DFT results

compound  symmetry  case  theory  remark  result  measured
Cs4InVP4  I222  +2.25% shear strain between [010] and [100]  r²SCAN0  doubtful: the step to a band edge, which was taken from another method's bands, may not hold here  calculated smallest direct gap 2.269 eV  -
Cu3Ni2  #12  biaxial ε∥ = -4.5%, (001) plane  PET-OMAD-S (machine-learned potential)  -  energy relative to the unstrained cell 38.81 meV/atom; mean in-plane stress, positive in tension -13.65 GPa  -
potassium tetrafluoromanganate(II) (K2MnF4)  #139  [110] axis strained uniaxially by -1.5%  SevenNet-l3i5+D3(BJ) (machine-learned potential)  -  energy relative to the unstrained cell 0.534 meV/atom; uniaxial stress, positive in tension -0.678 GPa  -
Hg2Sb2Te5  #156  P3m1 site ordering, fraction of unlike pairs = 29%  PBE+D3(BJ)  doubtful: it includes the strain energy of another functional's geometry  energy relative to the P-3m1 order with 29% unlike pairs 34.42 meV/atom  -
Sc2InGaN4  Pmmm  -  GW (G0W0 from PBE)  -  calculated band gap 0.8 eV  -
Ga5Al3S8  P3m1  -  PET-OMat-S+D3(BJ) (machine-learned potential)  -  bulk modulus 35 GPa  -
Ge4OS3  Pm  -2.4% uniaxial strain along [010]  rev-vdW-DF2  -  energy relative to the unstrained cell 2.674 meV/atom; uniaxial stress, positive in tension -1.836 GPa  -
nickel diantimonide (NiSb2)  #58  -  rev-vdW-DF2  without LO-TO splitting  highest zone-center phonon 231 cm⁻¹  -
TiSiN2O  Cc  -  DFT (PBEsol)  doubtful  electron effective mass 4.55 electron masses  -
SiPS3  #7  -  r²SCAN+rVV10  -  electron effective mass 0.69 electron masses  -
ordered Na0.5Li0.5AgSe  #99  -  GW (G0W0 from PBE)  -  calculated band gap 0.7 eV  -
SiWO5  #6  -  DFT (r2SCAN)  -  electron effective mass 2.42 electron masses  -
AlGaO3  #221  -  DFT (PBEsol)  -  density of states within about 0.2 eV of the Fermi level 0.409 states/eV per atom; shear modulus (Hill average) 71.96 GPa; Young's modulus (Hill average) 191.0 GPa; elastic constant C11 294.9 GPa; elastic constant C12 128.7 GPa; elastic constant C44 65.37 GPa  -
PbSi5C6  #157  -  GFN1-xTB (tight binding)  -  volume 12 Å³ per atom  -
ordered GaP0.5Sb0.5  #115  -  DFT (PBEsol)  -  elastic constant C44 46.49 GPa; Poisson's ratio (Hill average) 0.249; Vickers hardness (empirical estimate) 5.862 GPa; longitudinal speed of sound in a polycrystal 4.797 km/s; transverse speed of sound in a polycrystal 2.771 km/s; elastic Debye temperature 317.6 K  -
α-scandium  -  biaxial ε∥ = +1.5%, (10-10) plane  DFT (PBEsol)  -  density of states within about 0.2 eV of the Fermi level 2.000 states/eV per atom; mean Fermi velocity 2.329 10⁵ m/s; energy relative to the unstrained cell 4.009 meV/atom; mean in-plane stress, positive in tension 1.631 GPa  -
tetragonal zinc phosphide  -  [100] axis strained uniaxially by -0.8%  DFT (PBE)  -  calculated band gap 0.3 eV  unstrained Zn3P2 (P42/nmc): band gap 1.5 eV (300 K, direct)
CuY2KS4  #63  -  DFT (PBE)  doubtful: it includes the strain energy of another functional's geometry  formation energy -1.7 eV per atom  -
AlGaInAs3  #156  using the InGaAlSb3 cell parameters  DFT (r2SCAN)  -  calculated band gap 0.0 eV  -
AlIn2Sb3  #164  -  PET-MAD-S 1.6 (machine-learned potential)  -  shear modulus (Hill average) 24.48 GPa; Young's modulus (Hill average) 63.83 GPa; elastic constant C11 86.97 GPa; elastic constant C12 33.28 GPa; elastic constant C13 43.69 GPa; elastic constant C33 72.68 GPa  -
ordered Mg0.75Zn0.25O  #65  -  DFT (PBEsol)  -  energy relative to the R-3m structure -3.08 meV/atom  -
NiTiGe2Si2  #5  -  PET-OMat-S (machine-learned potential)  -  volume 15 Å³ per atom  -
cubic BaZrO3  Pm-3m  -1% biaxial strain in the (111) plane  MACE-MPA-0 (machine-learned potential)  -  volume 15 Å³ per atom  unstrained BaZrO3 (Pm-3m): volume 14.73 Å³/atom (diffraction)
aluminum thiophosphate (AlPS4)  #112  -  PBE+D3(BJ)  -  formation energy -0.7 eV per atom  -
3R-tungsten diselenide  -  -  GFN1-xTB (tight binding)  doubtful: it relaxed to a cell whose proportions differ from the given one's by over 8%  volume 19 Å³ per atom  WSe2 (P63/mmc): volume 20.15 Å³/atom (diffraction)
sodium niobate (NaNbO3)  #160  [0001] axis strained uniaxially by +0.8%  DFT (PBEsol)  -  lattice constant a 5.555 Å; lattice constant c 6.939 Å; density 4.403 g/cm³; mean distance to the nearest neighbour 2.002 Å; shortest distance from Na to its first shell of neighbours 2.520 Å; longest distance from Na to its first shell of neighbours 2.520 Å  unstrained NaNbO3 (perovskite type): density 4.556 g/cm³ (X-ray cell volume)
zirconium silicate (ZrSiO4)  #113  at 2.5 GPa  DFT (r2SCAN)  -  volume 10 Å³ per atom  ZrSiO4 (I41/amd) at ambient pressure: volume 10.88 Å³/atom (diffraction)
MnFeCoNi5  Pmm2  -  MEAM (force field)  -  volume 11 Å³ per atom  -
α-silicon nitride  -  biaxial ε∥ = +0.8%, (0001) plane  vdW-DF-cx  doubtful: it includes the strain energy of another functional's geometry  energy relative to the unstrained cell -2.455 meV/atom  -
NaLiGe2Ta2O10  C2  -  HSE06@PBE  -  calculated band gap 5.3 eV  -
Ni2PdPt  #160  -  DFT (r2SCAN)  -  magnetic moment 0.5 μB per atom  -
Al4CuRh  #97  +3.6% axial strain along [001] at fixed cross-section  revPBE  doubtful  density of states within about 0.2 eV of the Fermi level 0.386 states/eV per atom  -